Simulation summary

| compound | symmetry | measured | theory | remark | E_form [eV atom⁻¹] |
|---|---|---|---|---|---|
| trigonal Zr2PtS4Se2 | P3m1 | - | rVV10 | - | -1.2 |
| rhombohedral Na3HgF6 | R3 | - | BLYP | - | -2.5 |
| ScZrSnN | P-6m2 | - | GGA-PBEsol | - | -1.4 |
| monoclinic HgZnSeTe | Cc | - | LDA | doubtful: it includes the strain energy of another functional's geometry | -0.3 |
| tetragonal Hg4SSeTe2 | I-42m | - | HSE | doubtful: it includes the strain energy of another functional's geometry | -0.2 |
| trigonal Zr2PdAu3Al2 | P3m1 | - | r²SCAN | - | -0.7 |
| Nb2B3 | Imm2 | - | r²SCAN | - | -0.6 |
| rhombohedral Ca2CuAl3 | R-3m | - | GGA-PBEsol | - | -0.3 |
| cubic HfFeIrIn | F-43m | - | GGA-PBEsol | - | -0.4 |
| orthorhombic Sr2NiAu3Zn4 | Amm2 | - | MACE-MPA-0 (machine-learned potential) | - | -0.4 |
| LaCoGa5 | P4/mmm | - | HSE | - | -0.4 |
| NaLi2F3 | I4/mmm | - | GGA-PBEsol | - | -2.8 |
| monoclinic La4In4SeS | C2/m | - | GGA-PBEsol | - | -1.1 |
| triclinic AgAuHgSiSeTe3 | P1 | - | r²SCAN | - | -0.1 |
| orthorhombic platinum silicide | Cmcm | PtSi (Pnma): formation enthalpy = -120 kJ/mol (298.15 K) | optB88-vdW | - | -0.5 |
| CaLaPd6Au4 | Immm | - | r²SCAN | - | -0.6 |
| In2GaNAs2 | P3m1 | - | N12 | - | 0.0 |
| tetragonal Ba5CaGa2O2 | I4/mmm | - | GGA-PBEsol | - | -1.2 |
| rhombohedral Zn6MgS6Se | R3m | - | PET-OMat-S (machine-learned potential) | - | -0.9 |
| tetragonal TaTi5Rh2 | P-4m2 | - | MACE-MPA-0 (machine-learned potential) | - | -0.4 |
| monoclinic LaYPd2O5 | Pm | - | r²SCAN | - | -2.4 |
| GeO2 | C2/m | GeO2 (quartz form, P3121): formation enthalpy = -540.1 kJ/mol (298 K) | LDA | - | -2.0 |
| monoclinic CsKScBiSe4 | P2/m | - | PET-OMAD-S (machine-learned potential) | - | -1.2 |
| tetragonal ScNb2Mn3 | P4/mmm | - | MS-PBEl | doubtful: it relaxed to a cell whose proportions differ from the given one's by over 8% | 0.0 |